Simulation summary

Na2PtH6 (Fm-3m) by GGA-PBEsol → static k value 7.0
PtNiCu₂Al₄ (Pmmm, #47) by GGA-PBEsol → mean atomic volume 13.0 Å³ per atom
Li₂Pd₂PtSN₈ (C2/m, #12), +1.5% shear, axes [010] and [001] by GGA-PBE → mean nearest-neighbour distance 1.898 Å, minimum first-shell distance around Pd 2.047 Å, longest Pd–X distance (X = first-shell neighbor) 2.092 Å
rhombohedral MoS₂ by LDA → lowest zone-center optical phonon frequency (negative if imaginary) 292.7 cm^-1
MoW₃Te₈, two-dimensional structure by GGA-PBE → computed band gap 1.21 eV
Be (P6₃/mmc, #194) by GGA-PBE (remark: without LO-TO splitting) → ω_max(Γ) 697 cm^-1
rhombohedral BiFeO3 (R3c), at 5 GPa by GGA-PBE → hole effective mass m_h* harmonically averaged over directions 3.322 m0, maximum atom-resolved spin moment 3.661 Bohr magnetons [measured: BiFeO3 (R3c) at ambient pressure: ordered moment 3.8 μB (for Fe, approximate)]
PbSi₅N₈ (R-3m, #166) by PBEsol+D3(BJ) → computed min. direct gap 1.132 eV
pyrite-type PdSb₂ by GGA-PBE → mean atomic volume 23.6 Å³ per atom [measured: volume 22.51 Å³/atom (diffraction)]
W₃MoSe₈ (Imm2, #44), -3% (010) biaxial strain by PBE+D3(BJ) → longest Mo–X distance (X = first-shell neighbor) 2.515 Å, out-of-plane strain ε_⊥ for the (010) orientation 1.223 %
Mn₃Co₃Sn₂ (P4mm, #99), uniaxially strained by +2.25% along [100] by SCAN (remark: not the ground state) → D(E) averaged from about 0.2 eV below to about 0.2 eV above E_F 0.670 states/eV per atom, spin polarisation in the vicinity of the Fermi level -46.46 %, maximum atom-resolved spin moment 3.238 Bohr magnetons
Co₄SiGe (P-6m2, #187) by PET-OMat-S (machine-learned potential) → mean atomic volume 11.1 Å³ per atom
InAl2As3 (Cm), on the lattice of InAl2P3 by HSE06@PBE → computed band gap 2.18 eV
CsTlP₂S₆ (Imm2, #44), +2.4% (100) biaxial strain by GGA-PBEsol → energy relative to the unstrained structure 2.280 meV/atom, mean in-plane stress σ_∥ (positive = tensile) 0.601 GPa
HfZrTaO₆ (P3m1, #156) by MACE-MPA-0 (machine-learned potential) → c44 161.2 GPa
Zn₂GaAl₃O₈ (Cm, #8), uniaxially strained by +2% along [010] by LDA → computed min. direct gap 2.222 eV
SnZnTe₂ (R-3m, #166) by PET-OMAD-S (machine-learned potential) (remark: without LO-TO splitting) → ω_max(Γ) 141 cm^-1
MgCuO₂ (P4mm, #99) by rev-vdW-DF2 → mean atomic volume 13.1 Å³ per atom
Nb₂O₅ (P2₁/m, #11), uniaxially strained by -1.2% along [100] by PET-OMAD-S+D3(BJ) (machine-learned potential) → mean atomic volume 11.7 Å³ per atom [measured: unstrained Nb2O5 (C2/c): volume 11.91 Å³/atom (diffraction)]
HfZrSe₄ (I-4m2, #119), +1.5% (001) biaxial strain by GGA-PBEsol → mean atomic volume 25.8 Å³ per atom
GeSnO₃ (Amm2, #38) by SevenNet-l3i5 (machine-learned potential) (remark: without LO-TO splitting) → ω_max(Γ) 631 cm^-1
InGaSe₂ (P6₃mc, #186) by vdW-DF-cx → mean atomic volume 27.1 Å³ per atom
GeSSe, two-dimensional structure by r2SCAN+rVV10 (remark: doubtful) → E_vac − E_CBM 5.63 eV
Na₅NiF₈ (C2/m, #12) by PBE+U → unit-cell edge length a 11.30 Å, lattice constant b 6.533 Å, lattice parameter c 6.693 Å, interaxial angle β in the conventional cell 124.1 deg